crystal  symmetry  case  lab value  theory  remark  volume [Å³/atom]
AgTi2  I4/mmm, No. 139  -1% uniaxial strain along [001]  -  HSE06 hybrid DFT  -  17.1
Cd2Be2S3Se  R3m  -  -  PET-OMat-S+D3(BJ) (machine-learned potential)  -  19.9
Ag4PdSr  P-6m2, No. 187  -2% biaxial strain in the (10-10) plane  -  PET-OMAD-S (machine-learned potential)  -  19.7
InCuPt2  I4/mmm, No. 139  -  -  DFT (PBEsol)  -  15.2
CoLaP  I41md, No. 109  -  -  DFT-LDA  -  17.8
Zr4Pt2CN  P-3m1  -  -  r2SCAN meta-GGA  -  16.1
MgAsSe2Br  C2/m, No. 12  -  -  DFT (PBEsol)  -  24.2
Pt4HfSe9Te  P3m1, No. 156  +2.4% biaxial strain in the (0001) plane  -  GFN1-xTB (tight binding)  doubtful: it relaxed to a cell whose proportions differ from the given one's by over 8%  20.3
Ca2Cu2AsBi  Amm2, No. 38  -  -  PET-OMat-S (machine-learned potential)  -  22.8
Pt8CuCo  Cmmm, No. 65  -  -  HSEsol  doubtful  14.3
AuHf5  P4/mmm, No. 123  -  -  vdW-DF3-opt1  -  20.6
BaCa2PAs  P4mm  -  -  r2SCAN-L  -  35.8
Cd3SSe2  P3m1, No. 156  -  -  DFT-LDA  -  26.3
Th3P4-type zirconium(IV) nitride  -  -1% biaxial strain in the (001) plane  unstrained Zr3N4 (I-43d): volume 10.94 Å³/atom (diffraction)  Hartree-Fock  -  11.6
MnRe3Ga4Si4  I4mm  +1.5% uniaxial strain along [110]  -  r2SCAN meta-GGA  -  13.4
Ca2SrNa3AsSb2  Amm2, No. 38  -  -  DFT (PBEsol)  -  27.7